Within r2SCAN, LuScO₃ [R3c] is found to have a heat of formation of -3.82 eV per atom.
CoCrO4 [Cmcm] (start: r²SCAN) was studied in G0W0@r²SCAN, where its r2SCAN+G0W0 band gap equals 1.87 eV, its minimum direct quasiparticle gap within a single spin channel (G_0W_0, r²SCAN starting point) equals 1.91 eV, its spin splitting of the conduction band edge (r2SCAN+G0W0) equals 0.00 eV and its VBM spin splitting from G0W0 with an r2SCAN starting point equals 0.00 eV.
LiOH·2H₂O [Pm] was studied in r²SCAN+rVV10, where its total magnetic moment per atom equals 0.00 μB/atom.
Within constrained RPA (on r²SCAN's bands without spin), TiCl₃ [C2/m] is found to have a constrained-RPA Hund's rule coupling in the frontier d manifold of 0.42 eV, an ion-to-ion electron-transfer cost over the orbitals' spread due to hopping of 3.16, a cRPA U/W ratio of the frontier d bands of 4.62 and a constrained-RPA on-site interaction U for the frontier d manifold of 4.2 eV.
K₂PdBr₂Cl₂ [C2] was studied in r²SCAN+rVV10, where its crystallographic density Dx equals 3.31 g/cm^3, its ΔE vs. competing phases equals 38 meV atom⁻¹ and its E_coh per atom equals 3.15 eV per atom.
tetradymite (Bi₂Te₂S) [R3̄m] was studied in r²SCAN+rVV10, where its total magnetic moment per atom equals 0.00 μB/atom.
BaThO₃ [Pnma] was studied in LDA, where its V/N equals 17.4 Å³/atom. Measurements on BaThO3 (Pm-3m) find a volume of 17.98 Å³/atom (diffraction).
GaCrF6 [R-3] was studied in r2SCAN, where its calculated Eg equals 3.10 eV.
Ag2PbSe3 [Cmc21] was studied in r²SCAN+rVV10, where its total magnetic moment per atom equals 0.00 μB/atom.
Mg₃AsN [Imma] was studied in r2SCAN, where its V/N equals 14.9 Å³/atom.
Within r²SCAN+rVV10, Cu(OH)Cl [P2₁] is found to have a site magnetic moment (max.) of 0.64 μB, a saturation magnetisation μ_0M_s of 0.00 T and an energetic preference for ferromagnetism over the lowest-lying alternative ordering of -3 meV per magnetic atom.
KNiBr₃ [Pnma] was studied in r²SCAN+rVV10, where its site magnetic moment (max.) equals 1.55 μB, its saturation magnetisation μ_0M_s equals 0.00 T and its energetic preference for ferromagnetism over the lowest-lying alternative ordering equals -3 meV per magnetic atom.
Within HSE06, ordered Li₂Zr₀.₅Ti₀.₅N₂ [Cm] is found to have a heat of formation of -1.15 eV per atom.
Li₃Fe₂GaO₆ [P3̄m1] was studied in r²SCAN+U, where its calculated Eg equals 1.81 eV.
Cu3Be2Zn [P4/mmm] was studied in r2SCAN, where its crystallographic density Dx equals 7.21 g/cm^3, its E_coh per atom equals 3.57 eV per atom and its Fermi-level density of states equals 0.239 per eV per atom.
Within r²SCAN+U, Li₂Fe₂(SO₄)₂F₃ [R3] (element: Li) is found to have an energy above hull (E_hull) of the Li-free host framework of 73 meV atom⁻¹.
Bi₂ThO₃Se₂ [P4/nmm] was studied in HSE06, where its calculated direct gap Eg^dir equals 1.19 eV.
Within r²SCAN+rVV10, Cu4I3Br [P-43m] is found to have a V/N of 25.6 Å³/atom.
Lu₂Mn₃Si₅ [P4/mnc] was studied in r2SCAN (remark: the magnetic order is undecided), where its site magnetic moment (max.) equals 2.25 μB, its saturation magnetisation μ_0M_s equals 0.13 T, its magnitude of the spin polarisation of the Fermi-level density of states equals 12 % and its energetic preference for ferromagnetism over the lowest-lying alternative ordering equals -44 meV per magnetic atom.
wurtzite MgS was studied in HSE06, where its calculated direct gap Eg^dir equals 4.57 eV.
RbBi₂CuTe₂Se₂ [Cmcm] was studied in r²SCAN+rVV10, where its crystallographic density Dx equals 6.66 g/cm^3, its ΔE vs. competing phases equals 38 meV atom⁻¹ and its E_coh per atom equals 3.07 eV per atom.
Within HSE06, Zn₂GaAsTe₂ [Pmn2₁] is found to have a calculated Eg of 1.58 eV.
Within HSE06, BeSiO₃ [Ibca] is found to have a calculated direct gap Eg^dir of 7.60 eV, a crystallographic density Dx of 2.61 g/cm^3 and a ΔE vs. competing phases of 39 meV atom⁻¹.
Within r2SCAN, ordered CsHgI₂.₅Br₀.₅ [P1] is found to have a heat of formation of -0.99 eV per atom.
Within optB86b-vdW, NaErTe2 [R-3m] is found to have a V/N of 30.6 Å³/atom.
LiNbO3-type MgSnO₃ was studied in r2SCAN, where its modulus of rigidity equals 99 GPa and its elastic modulus equals 250 GPa.
Within r2SCAN, NaCu(SO4)F [C2/c] is found to have a crystallographic density Dx of 3.59 g/cm^3, a ΔE vs. competing phases of -8 meV atom⁻¹ and an E_coh per atom of 4.21 eV per atom.
LiPt₂Cu [Cmmm] was studied in r2SCAN, where its total magnetic moment per atom equals 0.00 μB/atom.
KTaWO₆ [Cm] was studied in r2SCAN, where its crystallographic density Dx equals 6.84 g/cm^3 and its E_coh per atom equals 6.39 eV per atom.
NaVCl₃ [Pnma] was studied in r²SCAN+U, where its site magnetic moment (max.) equals 2.51 μB, its saturation magnetisation μ_0M_s equals 0.00 T and its energetic preference for ferromagnetism over the lowest-lying alternative ordering equals -1 meV per magnetic atom.
Within PBE, Cs3AuTe [R-3] is found to have a crystallographic density Dx of 3.71 g/cm^3, a ΔE vs. competing phases of 61 meV atom⁻¹ and an E_coh per atom of 2.21 eV per atom.
Within r²SCAN+U, Fe₂ScF₉ [P3̄m1] is found to have a crystallographic density Dx of 3.02 g/cm^3 and a ΔE vs. competing phases of 12 meV atom⁻¹.